{"compound": "GdFe2Si2", "space_group": "I4/mmm", "method": "SevenNet-l3i5 (machine-learned potential)", "remark": "without LO-TO splitting", "highest phonon wavenumber at q = 0 (without LO–TO splitting) [1/cm]": 396}
{"compound": "AgScGeS4", "space_group": "I-4", "method": "DFT (LDA)", "remark": "doubtful: it relaxed to a cell whose proportions differ from the given one's by over 8%; without LO-TO splitting", "highest phonon wavenumber at q = 0 (without LO–TO splitting) [1/cm]": 382}
{"compound": "CaPbC4N4S4", "space_group": "C2", "method": "hybrid DFT (HSE06)", "remark": "without LO-TO splitting", "highest phonon wavenumber at q = 0 (without LO–TO splitting) [1/cm]": 2152}
{"compound": "akimotoite (MgO3Si)", "space_group": "R-3, no. 148", "system": "uniaxial strain ε = +1.5% along [1-100]", "method": "DFT-PBEsol", "remark": "without LO-TO splitting", "highest phonon wavenumber at q = 0 (without LO–TO splitting) [1/cm]": 773, "experiment": "unstrained MgO3Si (R-3): highest zone-centre phonon 802 cm⁻¹ (powder, 293 K, Raman spectroscopy)"}